First-principles data

Calculations on ordered Hg₀.₂Zn₀.₈Se₀.₂Te₀.₈ (space group Cm) (at 4.5 GPa) with CAM-B3LYP yield a calculated bandgap of 4.5 eV.

Calculations on MoCo5 (space group Cmmm) with BEEF-vdW yield a calculated bandgap of 0.0 eV.

With HSE03, we obtain for TiRuRhTl (space group F4̄3m) a calculated bandgap of 0.0 eV.

With rMS-RPBEl, we obtain for NiCdF6 (space group R-3) (+2% uniaxial strain along [0001], other dimensions held) a calculated bandgap of 2.1 eV.

Calculations on C₈H₇ClO₂Ru (space group P1̄) with PBEsol0 yield a calculated bandgap of 4.8 eV.

Calculations on CuAgAs₂O₄ (space group P1) with B1WC yield a calculated bandgap of 3.3 eV.

Calculations on MgNiGaO₄ (space group Imma) (-0.5% biaxial strain in the (100) plane) with PBEsol yield a calculated bandgap of 0.0 eV.

With AM05, we obtain for ordered Hg₀.₅Mg₀.₅S (space group R3m) a calculated bandgap of 0.8 eV.

With SOGGA, we obtain for Ni₇Sn (space group Fm3̄m) (at 1.5 GPa) a calculated bandgap of 0.0 eV.

Calculations on C₁₂H₄Br₄O₂ (space group P2₁/c) (at 6 GPa) with r2SCAN0 yield a calculated bandgap of 2.0 eV.

Calculations on Ag₂Al₅ (space group C2/m) with HISS+SOC yield a calculated bandgap of 0.0 eV.

With HSE06, we obtain for TiMo3 (space group Immm) a calculated bandgap of 0.0 eV.

With rMS-RPBEl, we obtain for CoAgPtNiAl₄ (space group Pmmm) a calculated bandgap of 0.0 eV.

With HSE12, we obtain for CaYPTe (space group R3m) (on the lattice of CaLaPTe) a calculated bandgap of 1.6 eV.

In the lab, Bi2S3 (orthorhombic, Pnma) at ambient pressure shows a band gap of 1.3 eV. Calculations on bismuthinite (Bi₂S₃) (space group Pnma) (at 2 GPa) with B3PW91 yield a calculated bandgap of 2.3 eV.

Calculations on IrIn₄ (space group Im3̄m) (on the lattice of FeIn4) with HSEsol yield a calculated bandgap of 0.0 eV.

Calculations on In2Al3P3S3 (space group Pmm2) with LAK yield a calculated bandgap of 2.1 eV.

With TM, we obtain for HfPbO₄ (space group Cmmm) a calculated bandgap of 1.0 eV.

Calculations on BeLi₂F₄ (space group I4̄2m) with r²SCAN yield a calculated bandgap of 9.1 eV.

Calculations on Sr₂Pd₃ZnGe₄ (space group P4̄m2) (-0.5% uniaxial strain along [001]) with PBEsol yield a calculated bandgap of 0.0 eV.

With HSE06, we obtain for ThCuNO (space group P4/nmm) a calculated bandgap of 1.3 eV.

Calculations on LuScH₂ClI₃ (space group P3m1) with r²SCAN yield a calculated bandgap of 2.4 eV.

Calculations on PtRhNiAl₃ (space group P4mm) (+2.4% uniaxial strain along [110], other dimensions held) with HSE06 yield a calculated bandgap of 0.0 eV.

With HSE06, we obtain for TiNb₂ (space group Cmcm) (+1% biaxial strain in the (100) plane) a calculated bandgap of 0.0 eV.